First-principles data

optB88-vdW predicts that Mo2STe3 (Imm2) (+1% biaxial strain in the (010) plane, other dimensions held) (remark: doubtful: the gap is so narrow that the bands may be inverted) has an effective mass of electrons of 0.66 m_0. PBE gives Ca2Ni6P5 (I4/mmm) an E_f of -0.78 eV per atom. optB86b-vdW gives rhombohedral BiAlO3 (R32) a hole effective mass (harmonic mean over directions) of 0.965 m_0. LDA+U predicts that tetragonal BiFeO3 (P4mm) ((001)-plane biaxial strain: +0.8%) has an effective mass of electrons of 0.32 m_0. r2SCAN+D3(BJ) predicts that In6TeSe2S3 (Cm) (-3.6% uniaxial strain along [100], other dimensions held) (remark: doubtful: it includes the strain energy of another functional's geometry) has an E(ε) − E(0) of 8.547 meV per atom. revPBE predicts that orthorhombic SnGe2SeTe2 (Imm2) has a calculated energy gap of 0.00 eV. PBE gives trigonal ordered InP0.75Sb0.25 (P3m1) (in the In4As3Sb lattice) an average nearest-neighbor distance of 2.683 Å and a mean P-site bond distance (CN = 4) of 2.686 Å. HSE03 gives rutile-type NiF2 a calculated E_g^dir of 5.584 eV and a maximum local spin moment of 1.791 μB. Measurements on it find a band gap of 9.0 eV and an ordered moment of 2 μB (rutile, for Ni). GFN1-xTB (tight binding) gives SiC (R-3m) a volume of 11.7 A^3/atom. As measured, SiC (R3m) has a volume of 10.36 Å³/atom (diffraction). PBE0+D4 gives monoclinic Ca5CdO6 (Cm) (+0.75% [100] uniaxial strain) a calculated E_g^dir of 4.644 eV. PET-OMat-S (machine-learned potential) predicts that tetragonal Sr2HfSnO6 (I4/m) ((001)-plane biaxial strain: +3%) has a volume of 14.4 A^3/atom. MACE-MPA-0 (machine-learned potential) predicts that tetragonal AlPO4 (I-4) (under uniaxial strain of +2.4% in the [110] direction, other dimensions fixed) has a minimum optical phonon frequency ω_min at the Γ point (imaginary modes negative) of 92.25 cm^-1. PBEsol gives orthorhombic HfZrRu2O8 (C222) (remark: not the ground state) a volume of 12.9 A^3/atom. PBEsol gives hexagonal Pd6GeSi2 (P-62m) ((0001)-plane biaxial strain: +1%) (remark: doubtful) an E(ε) − E(0) of 0.917 meV per atom. PBE gives rhombohedral SrTiO3 (R3m) a single-crystal elastic constant C33 of 234.0 GPa, a single-crystal elastic constant C44 of 38.59 GPa, a Poisson's ratio (Voigt–Reuss–Hill average) of 0.307, a longitudinal sound velocity v_l (polycrystalline) of 6.454 km s⁻¹, an isotropic aggregate V_S of 3.405 km s⁻¹ and a Debye temperature from elastic constants of 490.5 K. In the lab, SrTiO3 (Pm-3m) shows a Poisson's ratio of 0.23. In the lab, SrTiO3 (perovskite structure, Pm-3m) shows a transverse speed of sound of 4.78 km/s (polycrystal). In the lab, SrTiO3 (perovskite, Pm-3m) shows a Debye temperature of 689.6 K (298 K, from elastic constants, from room-temperature elastic constants). In the lab, SrTiO3 (perovskite, cubic, Pm-3m) shows a longitudinal speed of sound of 8.029 km/s (298 K, Hill average of single-crystal constants, ultrasonic pulse). r2SCAN predicts that rhombohedral MgScGaO4 (R3m) ((0001)-plane biaxial strain: +1.5%) has an ε_⊥ (normal to the (0001) plane) of -1.389 %. PBEsol gives monoclinic Th2N2BrCl (P21/m) ((001)-plane biaxial strain: +3%) an effective mass of electrons of 0.71 m_0. PBEsol predicts that hexagonal ZnS (P63/mmc) has a total energy with respect to the P63mc structure of 293.9 meV per atom. SevenNet-0 (machine-learned potential) predicts that trigonal In2Ga3AlP6 (P3m1) (remark: without LO-TO splitting) has a highest Γ-point phonon frequency of 384 cm^-1. rigid-ion Morse (force field) gives rhombohedral CuFeSn2O6 (R3) a bulk modulus of 142 GPa. MACE-MPA-0 (machine-learned potential) gives Nb6InGa (Pm-3) a volume of 18.1 A^3/atom. PBEsol gives hexagonal Nb5N6 (P63/mcm) (remark: doubtful: the average over energy may be far from the value at the Fermi level itself, and can even change the other way) a density of states within about 0.4 eV of the Fermi energy of 0.292 states/eV per atom. r2SCAN+rVV10 predicts that trigonal Ga4N3Sb (P3m1) has an a of 3.164 Å, a length of lattice vector c of 14.07 Å, a density of 6.027 g/cm³, an average nearest-neighbor distance of 2.043 Å, a smallest first-neighbour distance of gallium of 1.937 Å and a longest Ga–X distance (X = first-shell neighbor) of 1.991 Å. PBE gives tetragonal BaTiO3 (P4mm) (+1.6% uniaxial strain along [001]) an effective mass of electrons of 0.67 m_0. Experimentally, unstrained BaTiO3 (P4mm) has an electron mass of 6.5 m_e. r2SCAN+D3(BJ) gives hexagonal Al4N3P (P-6m2) (remark: doubtful) an E_f of -0.26 eV per atom. LDA gives trigonal Ge2SbGaTe5 (P3m1) (remark: doubtful: it includes the strain energy of another functional's geometry) an E_f of -0.06 eV per atom. LDA predicts that MgSnAs2 (R3m) (+3% uniaxial strain along [0001]) (remark: doubtful) has a density of states within about 0.2 eV of the Fermi energy of 0.117 states/eV per atom. PET-OMat-S+D3(BJ) (machine-learned potential) predicts that cubic ordered ZnTe0.25Se0.75 (P-43m) (at 2 GPa) has a volume of 23.3 A^3/atom. PBE gives rock salt EuO (-1% [111] uniaxial strain) a Fermi-surface average of v_F of 1.367 10⁵ m/s, a maximum local spin moment of 6.570 μB, an E(ε) − E(0) of 0.863 meV per atom and an applied uniaxial stress (σ > 0 for tension) of -1.427 GPa. Experiment gives unstrained EuO (rock salt, Fm-3m) an ordered moment of 6.9 μB (for Eu). revPBE gives monoclinic TaNbTe5 (Pm) a density of states within about 0.2 eV of the Fermi energy of 0.716 states/eV per atom. PBE predicts that orthorhombic ordered Hf0.5Ti0.5N (Pmmn) (in the HfZrN2 lattice) has an average nearest-neighbor distance of 2.277 Å and a mean Ti-site bond distance (CN = 6) of 2.271 Å. PBE gives rhombohedral YAlO3 (R3m) an effective mass of electrons of 0.41 m_0.